DFT results

When AlB2PAs2 [Imm2] is calculated with mBJ, the me* is 0.42 m_e.
When BeGaAlSe4 [I-4] (-1.6% biaxial strain in the (001) plane) is calculated with GGA-PBEsol, the cell volume per atom is 21.6 Å^3/atom.
When MgYPdAg [No. 160] (same cell size and shape as MgLaPdAg) is calculated with r²SCAN, the ab-plane ρ × λ is 10.26 10⁻¹⁶ Ω m² and the bulk resistivity × MFP, c direction is 22.37 10⁻¹⁶ Ω m².
When AuSn [No. 139] is calculated with r²SCAN, the cell volume per atom is 23.2 Å^3/atom. As measured, AuSn (P63/mmc) has a volume of 22.35 Å³/atom (diffraction).
We ran GGA-PBEsol on ScAgSSe [No. 166] and found that its ΔEf is -1.10 eV/atom.
We ran PET-OMAD-S (machine-learned potential) on LuMoO4Br [P-1] (-0.8% uniaxial strain along [001]) and found that its lowest zone-centre optic mode frequency (negative when imaginary) is 50.98 cm-1.
We ran PET-OMat-S (machine-learned potential) on B2NP [No. 115] and found that its lowest zone-centre optic mode frequency (negative when imaginary) is 402.5 cm-1, its Tr(κL)/3 at 300 K is 94.50 W m⁻¹ K⁻¹, its in-plane (⊥ c) lattice thermal conductivity at 300 K is 98.90 W m⁻¹ K⁻¹, its c-axis lattice thermal conductivity at 300 K is 85.69 W m⁻¹ K⁻¹ and its mean κ_lat of the monoisotopic crystal at T = 300 K is 99.54 W m⁻¹ K⁻¹.
When Fe7Ga [Fm-3m] is calculated with r²SCAN+rVV10, the net magnetic moment μ is 2.35 μB/atom.
We ran GGA-PBEsol on PbSn4Se5 [No. 166] and found that its ΔEf is -0.47 eV/atom.
We ran HSE on SrAg2GaSn [No. 44] and found that its mean density of states in a window of roughly ±0.2 eV centred on EF is 0.413 states/eV per atom.
When BaTiN2 [No. 129] is calculated with DFT-LDA (remark: doubtful), the orientationally averaged effective hole mass (harmonic average) is 0.806 m_e.
We ran r²SCAN on CdPb3Se2STe [No. 8] (remark: doubtful) and found that its me* is 0.28 m_e.